Simulation summary

Compound & Space group & Case & expt. & Functional & Remark & Result \\
\hline
GaInP₂ & P3m1 & +3.6% shear, axes [11̄00] and [112̄0] & - & GFN1-xTB (tight binding) & - & lowest optical phonon frequency at Γ (imaginary shown as negative) 53.52 cm^-1 \\
Cd3HgTe4 & Cm & -1.5% biaxial strain in the (010) plane, other dimensions held & Cd0.75Hg0.25Te (alloy, F-43m): optical gap = 1.03 eV (film, electrodeposited, annealed at 300 C, optical absorption) & HSE06@PBE & - & calculated band gap Eg 1.10 eV \\
magnesite (MgCO3) & R-3c & - & highest zone-centre phonon = 1446 cm⁻¹ (single crystal, Raman) & MACE-MPA-0 (machine-learned potential) & without LO-TO splitting & highest phonon wavenumber at q = 0 (without LO–TO splitting) 1400 cm^-1 \\
CuCdGaO3 & P3m1 & - & - & MACE-MPA-0 (machine-learned potential) & without LO-TO splitting & highest phonon wavenumber at q = 0 (without LO–TO splitting) 464 cm^-1 \\
Mn₃CdLi₂O₈ & R3̄m & - & - & r2SCAN & - & total magnetic moment per atom 0.64 Bohr magnetons per atom \\
AlIn₂N₃ & P3m1 & biaxial ε∥ = +2%, (0001) plane & - & MACE-MPA-0+D3(BJ) (machine-learned potential) & - & average volume per atom 14.3 Å3/atom \\
TaSi2C3 & P3m1 & - & - & PET-OMAD-S (machine-learned potential) & doubtful: it includes the strain energy of another functional's geometry & formation energy from the elements 0.46 eV atom⁻¹ \\
WNbCN & P3m1 & biaxial ε∥ = +2.4%, (0001) plane & - & WC & - & calculated band gap Eg 0.00 eV \\